Calculated properties

BaSr3Si4N8 (space group No. 8), (001)-plane biaxial strain: -1.5% | DFT-PBEsol | mean atomic volume 13.7 Å³ per atom
TaMo2Cu2Al6 (space group No. 8), (001)-plane biaxial strain: +0.8% | PET-OMat-S (machine-learned potential) | mean atomic volume 15.1 Å³ per atom
SnZn3S4 (space group Pm) | DFT (LDA) (remark: doubtful: it relaxed to a cell whose proportions differ from the given one's by over 8%) | mean atomic volume 21.2 Å³ per atom
B2 InBi | MACE-MPA-0 (machine-learned potential) | mean atomic volume 29.4 Å³ per atom [experiment: InBi (P4/nmm): volume 29.88 Å³/atom (diffraction)]